DFT results

With HSEsol, we obtain for Ge₂SbScTe₅ (space group P3m1) a calculated band gap of 0.65 eV.

With LAK, we obtain for FeNi2 (space group Cmcm) a N(E) within ~0.4 eV of EF of 0.595 states/eV per atom, a spin polarisation of the electronic states near the Fermi level of -58.92 % and a maximum local spin moment of 3.158 Bohr magnetons.

Calculations on B1 aluminium nitride with GGA-PBE yield a volume of 8.5 Å3/atom. In experiments on AlN (P63mc), the volume is 10.43 Å³/atom (diffraction).

Calculations on α-Si3N4 (space group P31c) with r²SCAN yield a volume of 10.4 Å3/atom. Measurements on it find a volume of 10.49 Å³/atom (diffraction).

With GGA-PBE, we obtain for a sheet of In2STe2 a softest optical mode frequency at q = 0 (negative if unstable) of -32.97 cm-1.

With GGA-PBE, we obtain for delafossite AgTaN2 (space group R-3m) (remark: without LO-TO splitting) a maximum zone-center phonon frequency (no LO-TO splitting) of 714 cm-1.

With WC, we obtain for Si₄TaTi₂V (space group Pmmm) a calculated band gap of 0.00 eV.

With rev-vdW-DF2, we obtain for NbReS4 (space group P-6m2) (at 1.5 GPa) an a-axis lattice constant of 3.259 Å, a c-axis lattice parameter of 11.61 Å, a calculated density of 6.335 g cm⁻³, an average nearest-neighbour interatomic distance of 2.431 Å, a d_min(S–first shell) of 2.401 Å and a largest S–ligand distance in the first coordination shell of 2.460 Å.